Computed values

monoclinic MoF$_5$ in C2/c, neutral interstitial argon atom, 36-atom cell | DFT-r2SCAN | computed largest gap near E$_F$ 2.538 eV | computed E$_{gap}$ (HOMO-LUMO) 0.000 eV
rhombohedral NaBS$_2$ in R-3c | DFT-HSE06 | computed largest gap near E$_F$ 3.587 eV | computed E$_{gap}$ (HOMO-LUMO) 3.587 eV
TeSe$_2$, sulfur on the selenium site in a sheet, 1 in 24 | HISS | computed largest gap near E$_F$ 2.379 eV | computed E$_{gap}$ (HOMO-LUMO) 2.379 eV
Sc3In2Al3N8 in P3m1 | r2SCANh+SOC | computed largest gap near E$_F$ 2.405 eV | computed E$_{gap}$ (HOMO-LUMO) 2.405 eV
monoclinic CoLiPO$_4$ in C2/c, neutral lithium-on-phosphorus antisite defect, 42-atom cell | r2SCAN+rVV10 | computed largest gap near E$_F$ 0.574 eV | computed E$_{gap}$ (HOMO-LUMO) 0.574 eV; vs experiment: undoped CoLiPO4 (Pnma): optical gap = 4.6 eV (powder, main absorption edge in diffuse reflectance)
rhombohedral MgGeSn$_2$O$_6$ in R3 | DFT-PBEsol | computed largest gap near E$_F$ 1.863 eV | computed E$_{gap}$ (HOMO-LUMO) 1.863 eV
orthorhombic AgCs$_2$As in Cmcm, neutral arsenic monovacancy, 32-atom cell | DFT-r2SCAN | computed largest gap near E$_F$ 1.093 eV | computed E$_{gap}$ (HOMO-LUMO) 0.000 eV
YNbO4 in P2/c | DFT (LDA) | computed largest gap near E$_F$ 3.371 eV | computed E$_{gap}$ (HOMO-LUMO) 3.371 eV; vs experiment: YNbO4 (monoclinic fergusonite, C2/c): band gap = 4.55 eV (powder, UV-vis diffuse reflectance)